Computed values

compound & symmetry & case & theory & remark & ω_max(Γ) [1/cm] & lab value \\
\hline
magnesium silicon phosphide (MgSiP2) & Pna2_1, orthorhombic & - & r²SCAN & without LO-TO splitting & 499 & - \\
AgNb2 & Fmmm, orthorhombic & - & PBEsol & without LO-TO splitting & 199 & - \\
CuMgCa & P4/nmm, tetragonal & - & PBEsol & without LO-TO splitting & 289 & - \\
CoMn2Ge & F-43m, cubic & under biaxial strain of -3% in the (001) plane & r²SCAN & doubtful: two programs disagree under PBEsol; without LO-TO splitting & 286 & - \\
orthorhombic tridymite (silica) & C222_1, orthorhombic & -3% axial strain in the [001] direction & PBEsol & without LO-TO splitting & 1240 & unstrained SiO2 (P42/mnm): highest zone-centre phonon = 966.2 cm⁻¹ (Raman) \\
Rb6OTe2 & P-3m1, trigonal & - & SevenNet-l3i5 (machine-learned potential) & without LO-TO splitting & 228 & - \\
triiron silicide (Fe3Si) & Fm-3m, cubic & -3.6% axial strain in the [110] direction & HSE06 & without LO-TO splitting & 340 & - \\
rhombohedral perovskite potassium niobate & - & under biaxial strain of -0.5% in the (10-10) plane & r²SCAN & without LO-TO splitting & 594 & unstrained KNbO3 (R3m): highest zone-centre phonon = 600 cm⁻¹ (A1(TO) frequency) \\
ordered Hf0.25Zr0.75F2 & R3m, rhombohedral & - & HSE06+D3 & without LO-TO splitting & 467 & - \\
indium oxide (In2O3) & Pbcn, orthorhombic & under biaxial strain of +3% in the (010) plane & PBEsol & without LO-TO splitting & 561 & In2O3 (Ia-3): highest zone-centre phonon = 636 cm⁻¹ (at 10 K, by Raman spectroscopy, on a single crystal) \\
Ti3Ir2Ga3 & P-62m & - & PBEsol & without LO-TO splitting & 313 & - \\
Al2La6O & Fm-3m, cubic & +0.75% axial strain in the [110] direction & HISS & without LO-TO splitting & 308 & - \\